Computed values

formula, space group, case, experiment, functional, remark, mean atomic volume [Å3/atom]
Sc6BSnSi, "P-6, no. 174", -, -, GGA-PBEsol, -, 19.4
half-Heusler titanium cobalt antimonide, "F-43m, no. 216", -, -, LAK, -, 17.3
intermetallic PdNi3In2, "P-6m2, no. 187", -, -, RPBE, -, 17.2
gold, "I4/mmm, no. 139", -, Au (Fm-3m): volume 16.96 Å³/atom (diffraction), CHGNet 0.3.0 (machine-learned potential), doubtful, 18.2
ordered Ta0.5Nb0.5Ir, "P4/mmm, no. 123", -, -, optB88-vdW, -, 16.0
Nb2W2Se7Te, "Cm, no. 8", +3% biaxial strain in the (100) plane, -, PBE+D3(BJ), -, 22.1
magnesium zinc oxide (MgZn5O6), "Cm, no. 8", +0.8% biaxial strain in the (001) plane, -, GGA-PBE, -, 12.5
ordered Sn0.125Ge0.75Si0.125, "P3m1, no. 156", +3% uniaxial strain along [0001], -, PET-MAD-S 1.6 (machine-learned potential), -, 24.5
ordered HgS0.5Se0.5, "Amm2, no. 38", -, -, DFT-LDA, -, 22.3
cesium thallium bismuth chloride (Cs2TlBiCl6), "Fm-3m, no. 225", -, -, AM05, -, 37.7
C15 CsBi2, -, -, -, r²SCAN+rVV10, -, 38.2
sodium silver selenide (NaAgSe), "Pnma, no. 62", at 8 GPa, -, GGA-PBE, -, 19.0
nickel disilicide, "Fm-3m, no. 225", at 1.5 GPa, NiSi2 (Fm-3m) at ambient pressure: volume 13.17 Å³/atom (diffraction), RPBE, -, 13.6
strontium vanadium niobium oxide (Sr2VNbO6), "P4/mmm, no. 123", -1.5% biaxial strain in the (001) plane, -, GGA-PBE, -, 12.4
intermetallic AuZn3, "R-3m, no. 166", -, AuZn3 (Pm-3n): volume 15.43 Å³/atom (diffraction), PET-OMAD-S (machine-learned potential), -, 15.0
HfZr4TiN6, Cm, -, -, MACE-MPA-0 (machine-learned potential), -, 11.7